Calculated properties

Formula, Symmetry, System, Functional, Remark, Volume [Å³ per atom], measured
ZrHf5N6, "C2/m, #12", -, SevenNet-0 (machine-learned potential), -, 11.8, -
GeSi3C3Sn, "R3m, #160", -, vdW-DF-cx, -, 14.3, -
Bi2MoO6, Cmce, at 8 GPa, PBEsol, -, 12.4, Bi2MoO6 (Pca21) at ambient pressure: volume = 13.59 Å³/atom (diffraction)
AgCuF2, "P4/mmm, #123", -, PBE, -, 14.1, -
HfZr2TiO8, "P-4m2, #115", -, PBEsol+U, -, 10.8, -
rutile germanium oxide, "P4_2/mnm, #136", at 3 gigapascals, rigid-ion Morse (force field), -, 9.3, GeO2 (P42/mnm) at ambient pressure: volume = 9.26 Å³/atom (diffraction)
ordered W0.5Mo0.5, "Cmmm, #65", (100)-plane biaxial strain: +1%, PBEsol, -, 15.7, -
Ta2NbCN2, "Pm, #6", (100)-plane biaxial strain: -1.5%, PBE, -, 11.6, -
AuInSn, Amm2, +1% uniaxial strain along [001], PET-OMAD-S (machine-learned potential), -, 24.0, -
TaRuCN, "P4/mmm, #123", -, PBE, -, 10.5, -
hexagonal tantalum diboride, -, -, PW91, -, 9.3, volume = 8.93 Å³/atom (diffraction)
Ag2CuSn, "Pmm2, #25", (001)-plane biaxial strain: +2%, PBE, -, 18.2, -
Sr6SiGeO2, "Pmma, #51", "67% unlike-species pairs, Pmma ordering", MACE-MPA-0 (machine-learned potential), -, 25.7, -
MgSnO2, "Pmm2, #25", "75% unlike-species pairs, Pmm2 ordering", MACE-MPA-0+D3(BJ) (machine-learned potential), doubtful: it relaxed to a cell whose proportions differ from the given one's by over 8%, 16.1, -
GeSi2, "P3m1, #156", -, CHGNet 0.3.0 (machine-learned potential), -, 21.5, -
3C-SiC, F-43m, +1% uniaxial strain along [110], PW91, -, 10.6, unstrained SiC (F-43m): volume = 10.35 Å³/atom (diffraction)
Ga2H3P3O9, P63/m, -, PBE, -, 12.4, volume = 11.55 Å³/atom (diffraction)
InGaAl2N4, "P-42m, #111", uniaxial [001] strain of +1.6%, PBEsol, -, 11.9, -
GaAl2As3, "P3m1, #156", -, PBE, -, 23.7, -
Pt3PdGeSi3, "Pm, #6", uniaxial [010] strain of -3.6%, PBEsol, -, 15.0, -
Co2RuSi, "Fm-3m, #225", -, r2SCAN, doubtful, 12.0, -
ordered Cd0.5Zn0.5S, "P3m1, #156", -, Stillinger-Weber (force field), -, 22.2, -
RuCuAl4, "I422, #97", uniaxial [110] strain of -0.5%, SevenNet-l3i5 (machine-learned potential), -, 15.6, -
alpha-elemental tin, -, -, PBEsol, -, 34.9, volume = 34.19 Å³/atom (diffraction)
Li2NbOsO6, R3, -1.6% biaxial strain in the (0001) plane, SevenNet-0 (machine-learned potential), -, 10.5, -
InB4As5, R3m, -, SevenNet-l3i5 (machine-learned potential), doubtful: it relaxed to a cell whose proportions differ from the given one's by over 8%, 15.9, -
ordered Hf0.25Zr0.75O2, "Amm2, #38", (001)-plane biaxial strain: -1%, PBE, -, 11.2, -
Cu2GaAlO4, "P-3m1, #164", (0001)-plane biaxial strain: -3%, PBEsol, -, 9.9, -
NiCu4Sn, "P6_3mc, #186", -, PBE, -, 13.6, -
lanthanum oxyselenide, "P-3m1, #164", -, PBEsol, -, 20.5, volume = 20.44 Å³/atom (diffraction)
ZrTiO4, R-3m, at 6 GPa, PET-OMAD-S (machine-learned potential), -, 9.7, -
Sr2PbHfO6, "P4/mmm, #123", -, MACE-MPA-0 (machine-learned potential), -, 14.9, -